[rVV10] ordered Sn₀.₇₅Si₀.₂₅ (I4̄2d, tetragonal): volume = 26.5 Å³ per atom
[PBEsol+SOC] GdSc2ZnN (P4/mmm), at 5 GPa: net magnetic moment μ = 1.47 μB/atom
[r²SCAN+D3(BJ)] Zr2NbSe2Te4 (P3m1): density of states N(E) averaged over approximately EF ± 0.2 eV = 0.406 states/eV per atom
[DFT (r2SCAN)] AlScYLaO₆ (R3, rhombohedral), (0001) in-plane biaxial strain of +0.8%: calculated minimum direct band gap = 4.985 eV
[DFT-LDA] La2Au6Al (P-3m1), +1.6% uniaxial strain along [0001], other dimensions held: density of states N(E) averaged over approximately EF ± 0.2 eV = 0.448 states/eV per atom
[MS-B86bl] Sn₂TaZrSe₈ (P2/m, monoclinic): density of states N(E) averaged over approximately EF ± 0.4 eV = 0.241 states/eV per atom
[DD-RSH-CAM] AsH4Br (P4/nmm): calculated minimum direct band gap = 6.033 eV
[DFT (PBEsol)] Mn2V3GaS8 (R-3m) (remark: not the ground state): elastic stiffness c13 = 64.01 GPa, elastic stiffness c33 = 145.7 GPa, elastic stiffness c44 = 23.15 GPa, maximum local spin moment = 3.879 Bohr magnetons, Poisson's ratio (Voigt–Reuss–Hill average) = 0.432, longitudinal wave velocity of the polycrystalline aggregate = 4.614 km s⁻¹
[DFT (PBEsol)] Ag2SnPbTe4 (Fmm2): volume = 35.3 Å³ per atom
[DFT (PBEsol)] Na₉PTe₃ (Pm3̄m, cubic): volume = 28.4 Å³ per atom
[DFT (PBEsol)] Sc₂SmO₄Cl (P4/mmm, tetragonal): formation energy from the elements = -3.10 eV atom⁻¹
[DFT (r2SCAN)] BeCd₅S₃Te₃ (Cm, monoclinic), (001) in-plane biaxial strain of -2.4%: effective mass of electrons = 0.15 m₀
[MACE-MPA-0+D3(BJ) (machine-learned potential)] N (Immm), at 1.5 GPa (remark: doubtful: it relaxed to a cell whose proportions differ from the given one's by over 8%): volume = 19.2 Å³ per atom
[DFT (PBEsol)] Si (I4/mmm): calculated Eg = 0.00 eV [experiment: Si (diamond cubic, Fd-3m): band gap 1.12 eV (300 K, absorptance spectroscopy with Tauc analysis)]
[MS1] ordered TiTa₀.₅Nb₀.₅Co₆ (P4/mmm, tetragonal), ε_[100] = -0.8%, uniaxial: calculated Eg = 0.00 eV
[DFT (r2SCAN)] PdFe₃Ir₃ (Cmcm, orthorhombic): lattice parameter a = 3.866 Å, lattice parameter b = 25.43 Å, lattice parameter c = 3.879 Å, mass density = 14.81 g cm⁻³, average nearest-neighbor distance = 2.573 Å, shortest bond length from Pd to its first coordination sphere = 2.600 Å